Simulation summary

Zr-In-Ga compound ZrIn2Ga (space group I4/mmm) | OFR2 | calculated band gap 0.00 eV
Au9InSn2 (space group P-6m2), -3% biaxial strain in the (0001) plane | DFT-r2SCAN | density of states within about 0.4 eV of the Fermi level 0.308 states/eV per atom | mean in-plane stress, positive in tension -1.350 GPa
Pb2ZrTiN4 (lead zirconium titanium nitride) (space group P4mm) | r2SCAN+rVV10 | volume 15.3 Å³ per atom
LaAu6Si2 (lanthanum gold silicide) (space group P4/mmm), +0.8% biaxial strain in the (001) plane | DFT-HSE06 | density of states within about 0.2 eV of the Fermi level 0.330 states/eV per atom | energy relative to the unstrained cell 0.371 meV/atom | mean in-plane stress, positive in tension 0.333 GPa
Cd-Y-Cu compound CdY2Cu2 (space group P4/mbm), on the lattice of MgY2Cu2 | r2SCAN+D3(BJ) | density of states within about 0.2 eV of the Fermi level 0.869 states/eV per atom
InAl5P3Sb3 (space group P3m1) | PET-OMat-S (machine-learned potential) (remark: without LO-TO splitting) | highest zone-center phonon 417 cm⁻¹
Cu2CdSiS2Se2 (space group Fmm2) | OFR2 | calculated band gap 0.86 eV
TaNbVN3 (tantalum niobium vanadium nitride) (space group P3m1), +1.5% biaxial strain in the (0001) plane | SCAN | density of states within about 0.2 eV of the Fermi level 0.105 states/eV per atom
wurtzstannite copper cadmium germanium sulfide, -1% biaxial strain in the (010) plane | DFT-r2SCAN | energy relative to the unstrained cell 1.802 meV/atom | mean in-plane stress, positive in tension -1.315 GPa
Sc7Ni2Te2 (space group Imm2) | DFT-r2SCAN | density of states within about 0.4 eV of the Fermi level 0.837 states/eV per atom
vanadium(IV) oxide (space group Pbcn) | PET-OMat-S (machine-learned potential) | volume 10.2 Å³ per atom; vs experiment: VO2 (P21/c): volume = 9.84 Å³/atom (diffraction)
Fe-Ni-Cu compound FeNi9Cu2 (space group P4/mmm) | SOGGA (remark: doubtful: it includes the strain energy of another functional's geometry) | formation energy -0.01 eV per atom
Sn2PtS3Se3 (space group P3m1), -1.6% biaxial strain in the (0001) plane | r2SCAN+D3(BJ) | volume 22.6 Å³ per atom
CoRhAu (space group P4/nmm) | MACE-MPA-0 (machine-learned potential) | lowest optical phonon at the zone centre (negative if imaginary) 48.52 cm⁻¹
CsTlSnF6 (cesium thallium tin fluoride) (space group P312) | PBEsol+D3(BJ) (remark: doubtful: it relaxed to a cell whose proportions differ from the given one's by over 8%) | formation energy -2.63 eV per atom
Fe-Co-Pt compound Fe2Co7Pt3 (space group Cm), on the lattice of Fe2Co7Ni3 | HSE12s | calculated band gap 0.00 eV
Sr2AgSb (strontium silver antimonide) (space group Fm-3m) | DFT-r2SCAN | shear modulus (Hill average) 24.01 GPa | Young's modulus (Hill average) 59.14 GPa | elastic constant C11 77.36 GPa | elastic constant C12 16.43 GPa | elastic constant C44 20.46 GPa
Cu2SiSe3 (space group Cc), -1.6% biaxial strain in the (010) plane | DFT-PBEsol | hole mass (harmonic mean over directions) 0.159 m_e | energy relative to the unstrained cell 4.416 meV/atom | mean in-plane stress, positive in tension -2.136 GPa
ZnMn2CrO6 (space group R3), +1.5% biaxial strain in the (0001) plane | DFT-PBEsol | volume 9.7 Å³ per atom
Ti2Ta3Si4 (titanium tantalum silicide) (space group P21/c) | PET-OMat-S (machine-learned potential) | bulk modulus 171 GPa
SnGa4S7 (tin gallium sulfide) (space group Pc), +2% biaxial strain in the (001) plane | PBE0 | calculated band gap 3.73 eV; vs experiment: unstrained SnGa4S7 (monoclinic, Pc): band gap = 3.1 eV
ZrV5Cr2 (space group I4/mmm) | DFT-PBEsol | lowest optical phonon at the zone centre (negative if imaginary) 140.1 cm⁻¹
Fe-Pt-Zn compound FePt6Zn (space group P4/mmm) | DFT-PBEsol | density 18.60 g/cm³ | mean distance to the nearest neighbour 2.716 Å | lattice constant a 3.867 Å | lattice constant c 7.712 Å | mean distance from the Pt site to its 12 nearest neighbours 2.732 Å
Na2Sc2As2O (space group I4/mmm) | SevenNet-0 (machine-learned potential) (remark: doubtful: it includes the strain energy of another functional's geometry) | formation energy -1.51 eV per atom
GeHBr3 (space group P63) | r2SCAN+D3(BJ) | volume 30.2 Å³ per atom
Sr4TaSbN2O6 (space group Amm2) | HSE06+BSE | binding energy of the lowest direct exciton 0.479 eV | energy of the lowest bright exciton 3.566 eV | reflectance at 589 nm 13.46 % | refractive index at 589 nm 2.159
Cr3Si-type V3Pt, +2% biaxial strain in the (001) plane, other dimensions held | PET-OMat-S (machine-learned potential) | energy relative to the unstrained cell 16.61 meV/atom | mean in-plane stress, positive in tension 9.224 GPa
Cs2BaPb2Te4 (cesium barium lead telluride) (space group C2/m), +3.6% shear strain between [001] and [010] | DFT-HSE06 | calculated band gap 1.38 eV
Fe2Pt3Ni2 (space group Cm), -1% biaxial strain in the (010) plane | PET-OMat-S (machine-learned potential) | energy relative to the unstrained cell 4.225 meV/atom | mean in-plane stress, positive in tension -3.920 GPa
BaZnPbGa2 (space group Imm2) | rMS-RPBEl | density of states within about 0.2 eV of the Fermi level 0.322 states/eV per atom
MgCd3S3Se (space group Fmm2) | SCAN+rVV10 (remark: doubtful: it includes the strain energy of another functional's geometry) | energy relative to the Pmmm order -2.758 meV/atom
ZrSiS4 (space group I41/amd) | B1WC | calculated smallest direct gap 2.754 eV